Calculated properties

Calculations on trigonal Al<sub>2</sub>LaSi<sub>2</sub> [P-3m1] with r²SCAN yield a DOS near E<sub>F</sub> (about ±0.2 eV) of 0.363 states/eV per atom. With optB88-vdW, we obtain for tetragonal Ir<sub>2</sub>LaP<sub>2</sub> [I4/mmm] (pressure: 6 GPa) a V/N of 17.5 Å3/atom. Calculations on tetragonal Cd<sub>2</sub>MgS<sub>3</sub> [I-4m2] with PBEsol yield a calculated band-gap energy of 1.64 eV. Calculations on MgCd3Zn2Se6 [P3m1] (+0.8% biaxial strain in the (11-20) plane) with HSE06 yield a unit cell dimension a of 4.229 Å, a c-axis lattice parameter of 20.94 Å, a calculated density of 4.986 g cm⁻³, a mean NN distance of 2.567 Å, a minimum first-shell distance around Se of 2.480 Å and a maximum first-shell Se–neighbour separation r<sub>max</sub> of 2.669 Å. With AM05, we obtain for hexagonal Zn<sub>2</sub>Ca<sub>2</sub>Sb<sub>2</sub>O [P6<sub>3</sub>/mmc] a calculated band-gap energy of 0.59 eV. With RPA@r2SCAN, we obtain for monoclinic TiSiP<sub>2</sub> [Pm] (remark: doubtful: it includes the strain energy of another functional's geometry) a ΔH<sub>f</sub> of -0.57 eV atom⁻¹. With HLE17, we obtain for cubic Zn<sub>3</sub>PbS<sub>4</sub> [P-43m] a calculated minimum vertical band gap of 2.742 eV. With HSE06, we obtain for Sc<sub>2</sub>MgSe<sub>4</sub> spinel a ΔH<sub>f</sub> of -1.82 eV atom⁻¹. With HSE06, we obtain for tetragonal Zn<sub>2</sub>Pd<sub>2</sub>Ca [I4/mmm] (remark: without LO-TO splitting) an ω<sub>max</sub>(Γ) of 183 1/cm. With DD-r2SCANH, we obtain for HfGeO4 [Cmmm] (+3% biaxial strain in the (001) plane) a calculated band-gap energy of 4.05 eV. Calculations on tetragonal BiNaFr<sub>2</sub>H<sub>2</sub>F<sub>4</sub> [I4/mmm] with HSE06 yield a calculated minimum vertical band gap of 3.304 eV, a harmonic mean of the directional hole effective masses of 1.296 mₑ, a Voigt–Reuss–Hill shear modulus of 14.28 GPa, a Hill Young's modulus E<sub>H</sub> of 36.13 GPa, a stiffness matrix element C11 of 51.72 GPa and a stiffness matrix element C12 of 15.59 GPa. Calculations on rhombohedral TiZrNi<sub>2</sub>O<sub>6</sub> [R3] with rigid-ion Morse (force field) yield a bulk modulus B of 164 GPa. Calculations on trigonal KGeSb [P3m1] with PBEsol yield a ΔH<sub>f</sub> of -0.24 eV atom⁻¹. Calculations on tetragonal Sr<sub>3</sub>CaS<sub>4</sub> [P4/mmm] (+1.5% biaxial strain parallel to (100)) with DD-RSH-CAM yield a calculated band-gap energy of 4.24 eV. With rev-vdW-DF2, we obtain for tetragonal Zn<sub>2</sub>Pt<sub>3</sub>W [P4/mmm] a V/N of 14.8 Å3/atom. Calculations on trigonal PtZr<sub>3</sub>Se<sub>8</sub> [P-3m1] (pressure: 1.5 GPa) with rVV10 (remark: without LO-TO splitting) yield an ω<sub>max</sub>(Γ) of 253 1/cm. With PBEsol, we obtain for rhombohedral Be<sub>4</sub>CdS<sub>4</sub>Se [R3m] (remark: without LO-TO splitting) an ω<sub>max</sub>(Γ) of 632 1/cm. Calculations on rhombohedral Sn<sub>4</sub>SiGe<sub>3</sub> [R3m] with r²SCAN yield a V/N of 28.5 Å3/atom. Calculations on HfPb2GeO8 [Cmm2] with PBEsol (remark: without LO-TO splitting) yield an ω<sub>max</sub>(Γ) of 738 1/cm. Calculations on tetragonal AgZrGe<sub>2</sub> [P4/nmm] with SevenNet-l3i5 (machine-learned potential) yield a stiffness matrix element C44 of 40.75 GPa, a Poisson's ratio (Voigt–Reuss–Hill average) of 0.342, a speed of sound (longitudinal, polycrystalline) of 4.623 km/s, a polycrystalline shear wave velocity of 2.264 km/s and an elastic Debye temperature θ<sub>D</sub> of 285.6 K. Calculations on Rb2CuBi [Cmcm] with DD-r2SCANH+SOC yield a calculated minimum vertical band gap of 1.655 eV. With HSE06, we obtain for rock-salt SnS [Fm-3m] (remark: doubtful: the cell's symmetry or starting geometry may have kept it from a lower structure) a V/N of 24.4 Å3/atom. Measurements on it find a volume of 24.39 Å³/atom (diffraction). With HSE06, we obtain for ferroelectric LiNbO3 [R3c] (+1% biaxial strain in the (0001) plane) a calculated minimum vertical band gap of 5.076 eV. Measurements on unstrained LiNbO3 (R3c) find a smallest direct gap of 3.9 eV (single crystal, 298 K, direct transition). Calculations on Hg₃AsClI₂ [Pm, No. 6] with r²SCAN yield a harmonic mean of the directional hole effective masses of 0.137 mₑ.